Simulation summary

| Compound | Symmetry | Case | experiment | Theory | Remark | Result |
|---|---|---|---|---|---|---|
| NbMo₃S₈ | Imm2 | - | - | DFT (LDA) | doubtful | density of states within about 0.4 eV of the Fermi level 0.240 states/eV per atom |
| tetragonal strontium nickel tungstate | - | - | volume 12.22 Å³/atom (diffraction) | DFT-PBE | - | volume 12.6 Å³ per atom |
| BaSrAl₇Ge | P4mm | - | - | rSCAN | doubtful: it includes the strain energy of another functional's geometry | energy of formation -0.30 eV per atom |
| AgNa7O4 | R-3m | - | - | MACE-MPA-0 (machine-learned potential) | - | volume 20.9 Å³ per atom |
| Be2NiZnAl2 | Pm | at 12 GPa | - | DFT-PBEsol | - | volume 11.7 Å³ per atom |
| In₂AlSb₂As | P3m1 | - | - | PBE+D3 | - | volume 31.6 Å³ per atom |
| Al₄P₃As | Pmm2 | - | - | vdW-DF-cx | doubtful | hole mass (harmonic mean over directions) 0.328 m_e |
| Ti₃Co₃GeSi₂ | P6̄2m | under 6 GPa pressure | - | DFT-PBEsol | - | density of states within about 0.2 eV of the Fermi level 0.722 states/eV per atom |
| HfGe2SiO8 | Pmmm | - | - | DFT-r2SCAN | - | lowest optical phonon at the zone centre (negative if imaginary) 85.66 cm⁻¹ |
| GaAlS₃ | Cc | +1.5% (001) biaxial strain | - | DFT-PBE | - | hole mass (harmonic mean over directions) 1.504 m_e |
| Hg₂AsF | R3̄m | under 10 GPa pressure | - | DFT (LDA) | - | calculated band gap 0.00 eV |
| CoFePdNi5 | P4/mmm | - | - | MACE-MPA-0 (machine-learned potential) | - | bulk modulus 206 GPa |
| GeSi₃O₈ | C2 | +2% (100) biaxial strain | - | DFT-r2SCAN | - | calculated smallest direct gap 5.674 eV |
| La3TiAl2O9 | Cmmm | - | - | DFT (LDA) | - | net moment 0.03 μB per atom |
| InGaS₂ | P6̄m2 | - | - | PBE+D3(BJ) | - | density 4.365 g/cm³; mean distance to the nearest neighbour 2.441 Å; lattice constant a 3.729 Å; lattice constant c 15.71 Å; mean distance from the S site to its 3 nearest neighbours 2.441 Å |
| Li2ZnSnS4 | I-42m | -1.5% uniaxial strain along [100] | - | DFT-PBE | - | energy relative to the unstrained cell 0.443 meV/atom; uniaxial stress, positive in tension -0.400 GPa |
| HfSn₂GeO₈ | P2/m | - | - | MACE-MPA-0+D3(BJ) (machine-learned potential) | - | lowest optical phonon at the zone centre (negative if imaginary) 92.78 cm⁻¹ |
| tungsten(IV) selenide | - | 2D slab, using the WS₂ cell parameters | - | revPBE | - | electron affinity 3.38 eV |
| willemite-II trisilicon tetranitride | - | +2% (001) biaxial strain | Si3N4 (amorphous): electron mass 0.5 m_e (film, approximate value) | DFT-PBEsol | - | mean electron mass 0.55 electron masses |
| GeBiSbS₄ | I4̄m2 | under 8 GPa pressure | - | MACE-MPA-0 (machine-learned potential) | - | volume 21.6 Å³ per atom |
| LaYCo₄P₄ | C2/m | treated as non-magnetic | - | LDA (VWN) | - | density of states within about 0.2 eV of the Fermi level 1.218 states/eV per atom |
| Mg₃Zn₅O₈ | Cm | - | - | DFT-PBEsol | - | hole mass (harmonic mean over directions) 0.707 m_e |
| InAl₆Sb₅As₂ | Imm2 | - | - | optB88-vdW | doubtful: it includes the strain energy of another functional's geometry | energy of formation -0.30 eV per atom |
| silver chromium disulfide | R3m | +2% [0001] uniaxial strain | - | r2SCAN+rVV10 | - | net moment 0.75 μB per atom |
| PbHgSe₂ | R3̄m | - | - | DFT-PBE | without LO-TO splitting | top optical phonon 132 cm⁻¹ |
| Sn2Si3C4Ge | R3m | - | - | rev-vdW-DF2 | - | energy of formation 0.25 eV per atom |
| zinc silicon nitride | P6̄m2 | - | - | PBEsol+D3(BJ) | - | density of states within about 0.2 eV of the Fermi level 0.260 states/eV per atom; mean Fermi velocity 5.330 10⁵ m/s |
| Cd₂ZnN₂ | I4/mmm | +1.5% [110] uniaxial strain | - | DFT-PBEsol | - | lattice constant a 3.387 Å; lattice constant c 12.67 Å; density 7.274 g/cm³; mean distance to the nearest neighbour 2.055 Å; shortest distance from Zn to its first shell of neighbours 1.838 Å; longest distance from Zn to its first shell of neighbours 1.838 Å |
| Ba₄AuCrO₆ | Cmcm | - | - | DFT-r2SCAN | - | largest spin moment on one atom 2.730 μB |
| SrIn₂ | P6₃/mmc | -2% [11̄00] uniaxial strain | - | PET-OMAD-S (machine-learned potential) | - | energy relative to the unstrained cell 2.160 meV/atom; uniaxial stress, positive in tension -1.250 GPa |
| SnSi₃O₈ | Cmmm | - | - | DFT-PBEsol | - | energy of formation -2.45 eV per atom |
| CoNi₂Si₆ | Immm | - | - | DFT (LDA) | - | density of states within about 0.2 eV of the Fermi level 0.141 states/eV per atom |